Simulation summary

* NaNbO2 (sodium niobium oxide) [P63/mmc]: revPBE theoretical direct gap Eg,dir 1.622 eV
* ordered Sn0.5Ge0.5Se0.5Te0.5 [Pm], freestanding sheet, 2 layers: r2SCAN+rVV10 theoretical direct gap Eg,dir 0.676 eV
* zinc metastannate [C2/m], (001) slab, 11.8 Å film: PBE+D3(BJ) theoretical direct gap Eg,dir 1.722 eV; vs experimental value: bulk ZnSnO3 (R-3): band gap 3.7 eV (powder, optical absorption)
* ZnSO4 [I-4], (100) surface, 10.0 Å film: DFT-PBE theoretical direct gap Eg,dir 4.315 eV